## ZnNaRbS2 (C2/c), shear strain of +3.6% between the [010] and [100] directions
DFT (r2SCAN) results
lowest Γ-point phonon frequency excluding acoustic modes (imaginary reported as negative): 39.61 cm⁻¹
average high-frequency dielectric constant: 3.717
polarization-averaged long-wavelength refractive index: 1.928

## cotunnite-type ZrO2
DFT (PBEsol) results
max. Γ phonon freq. (computed cell): 678.0 cm⁻¹

## Cu2POF5 (Imm2)
DFT (PBEsol) results
m_e*: 0.67 m_e

## Ga4InN5 (R3m)
hybrid DFT (HSE06) results
calculated smallest direct gap: 1.836 eV
measured: Ga4InN5 (alloy, P63mc): band gap 2.58 eV (film, 51 nm, band-edge photoluminescence peak)

## CuLaOS (P4/nmm)
DFT (r2SCAN) results
mean atomic volume: 16.9 A^3/atom
measured: volume 17.00 Å³/atom (diffraction)

## MoSi2-type PdTi2
DFT (PBEsol) results
remark: without LO-TO splitting
highest optical phonon frequency at Γ: 317 cm⁻¹

## Ti5Rh4Co (P4/mmm)
r2SCAN+rVV10 results
enthalpy of formation: -0.67 eV per atom

## ZnO2 (Pa-3)
DFT (r2SCAN) results
calculated bandgap: 2.79 eV
measured: ZnO2 (Pa-3): band gap 4.6 eV (nanostructure, optical absorption)

## Ga2AgRh3 (P2/m)
hybrid DFT (HSE06) results
near-Fermi-level density of states (DOS, window half-width ≈ 0.2 eV): 0.362 states/eV per atom

## PdPt3S4 (Fmmm)
DFT (r2SCAN) results
bulk modulus B: 135 GPa

## FrTl2NbS4 (I-42m), -1.6% uniaxial strain along [110]
DFT (r2SCAN) results
lowest Γ-point phonon frequency excluding acoustic modes (imaginary reported as negative): 24.14 cm⁻¹
average high-frequency dielectric constant: 5.045
polarization-averaged long-wavelength refractive index: 2.246

## ScNi2B2 (C2/c)
MACE-MPA-0 (machine-learned potential) results
remark: without LO-TO splitting
highest optical phonon frequency at Γ: 780 cm⁻¹

## CuZr2As4 (P-4m2)
DFT (PBEsol) results
resistivity ρ at 300 K: 17.2 μΩ-cm

## Li3PSe4 (P-43m)
DFT (PBEsol) results
bulk modulus B: 9 GPa

## Li2ZrY (Fm-3m)
hybrid DFT (HSE06) results
calculated bandgap: 0.00 eV

## Al5As4Sb (I-4)
PET-MAD-S 1.6 (machine-learned potential) results
mean atomic volume: 24.1 A^3/atom